Calculated properties

According to r²SCAN, CuMn₂NaAs₂ (Amm2, no. 38) has a mean atomic volume of 19 A^3/atom. According to GGA-PBE, C49 HfSi₂ has a mean atomic volume of 16 A^3/atom. In experiments on it, the volume is 16.23 Å³/atom (diffraction).